First-principles data

We ran EAM (force field) on B2 CoFe and found that its cell volume per atom is 11.4 Å^3/atom. In the lab, it shows a volume of 11.66 Å³/atom (diffraction).
We ran DFT-r2SCAN on fluorite-type PtAl2 (-1.2% uniaxial strain along [001]) and found that its cell volume per atom is 17.1 Å^3/atom. In the lab, unstrained PtAl2 (Fm-3m) shows a volume of 17.20 Å³/atom (diffraction).
We ran vdW-DF-cx on LiSc2BiO6 (R3, rhombohedral) (at 8 GPa) and found that its cell volume per atom is 11.5 Å^3/atom.
We ran PET-MAD-S 1.6+D3(BJ) (machine-learned potential) on In6PAs5 (P3m1, trigonal) and found that its cell volume per atom is 27.5 Å^3/atom.
We ran PBEsol+D3 on Sr4Bi2O (I4/mmm, tetragonal) and found that its cell volume per atom is 30.0 Å^3/atom.
When GeSnO (P3m1) is calculated with r2SCAN+rVV10, the cell volume per atom is 17.7 Å^3/atom.
When HfNbRuZn (I4/mmm, tetragonal) is calculated with r2SCAN+SOC, the cell volume per atom is 16.6 Å^3/atom.
When Mg5CdZn4Sn2 (I4/mmm, tetragonal) is calculated with DFT-r2SCAN, the cell volume per atom is 19.6 Å^3/atom.
We ran SCAN+rVV10 on Rb2CsKAg4Se4 (C2/m, monoclinic) and found that its cell volume per atom is 29.2 Å^3/atom.
When HfZrCuZn (P4mm, tetragonal) is calculated with DFT-r2SCAN, the cell volume per atom is 17.5 Å^3/atom.
When In3Ga3N5As (P3m1, trigonal) is calculated with DFT-r2SCAN, the cell volume per atom is 15.1 Å^3/atom.
We ran PET-OMAD-S (machine-learned potential) on Sn2S (P63/mmc) and found that its cell volume per atom is 23.6 Å^3/atom.
When HfNbCSb (P63mc, hexagonal) is calculated with PET-OMat-S (machine-learned potential), the cell volume per atom is 16.8 Å^3/atom.
We ran PET-MAD-S 1.6 (machine-learned potential) on CsRbK2Au2Sb2 (Pm, monoclinic) (-1.5% biaxial strain in the (001) plane) and found that its cell volume per atom is 36.7 Å^3/atom.
When Mg3ZnO4 (P4/nmm) is calculated with SevenNet-0 (machine-learned potential), the cell volume per atom is 9.8 Å^3/atom.
We ran DFT (LDA) on BaAgZn2Ga (Imm2) and found that its cell volume per atom is 20.8 Å^3/atom.
When Rb4KH5 (R-3m, rhombohedral) is calculated with DFT (LDA), the cell volume per atom is 23.7 Å^3/atom.
When wolframite NiWO4 (-0.75% biaxial strain in the (010) plane) is calculated with r2SCAN+rVV10 (remark: not the ground state), the cell volume per atom is 10.4 Å^3/atom. Measurements on unstrained NiWO4 (P2/c) find a volume of 10.65 Å³/atom (diffraction).
We ran MACE-MPA-0 (machine-learned potential) on CdV2Te4 (C2/m, monoclinic) and found that its cell volume per atom is 26.5 Å^3/atom.
When WSe3 (Pm-3m) (+2.4% biaxial strain in the (001) plane) is calculated with vdW-DF-cx, the cell volume per atom is 30.7 Å^3/atom.
We ran PET-OMat-S (machine-learned potential) on Zr4AuZn3 (P4/mmm, tetragonal) and found that its cell volume per atom is 19.0 Å^3/atom.
We ran DFT-PBEsol on YScAl2N4 (P2/m, monoclinic) and found that its cell volume per atom is 10.5 Å^3/atom.
We ran PET-MAD-S 1.6 (machine-learned potential) on Rb2NbSeBrCl4 (I4mm) and found that its cell volume per atom is 29.9 Å^3/atom.
We ran DFT (LDA) on Sn3Pb3Si2 (P3m1, trigonal) and found that its cell volume per atom is 30.6 Å^3/atom.
When Hf2MnFeRu4 (I4/mmm, tetragonal) is calculated with DFT-r2SCAN, the cell volume per atom is 15.1 Å^3/atom.
We ran MACE-MPA-0 (machine-learned potential) on CaCo2Si2 (I4/mmm, tetragonal) and found that its cell volume per atom is 15.1 Å^3/atom.
When Sr2Ag2AsPO8 (Amm2, orthorhombic) is calculated with PET-MAD-S 1.6 (machine-learned potential), the cell volume per atom is 14.6 Å^3/atom.
When W2AlC (P63/mmc, hexagonal) is calculated with DFT-HSE06, the cell volume per atom is 13.1 Å^3/atom.
When GeTe2 (P21/c, monoclinic) (at 6 GPa) is calculated with DFT (LDA), the cell volume per atom is 25.8 Å^3/atom.
We ran revTPSS on InGaAl2P2Sb2 (P2) and found that its cell volume per atom is 25.8 Å^3/atom.
When I8Br3Cl (P1, triclinic) is calculated with rVV10, the cell volume per atom is 40.3 Å^3/atom.
We ran DFT-PBEsol on CuAuCdSiTe4 (I-4, tetragonal) and found that its cell volume per atom is 28.6 Å^3/atom.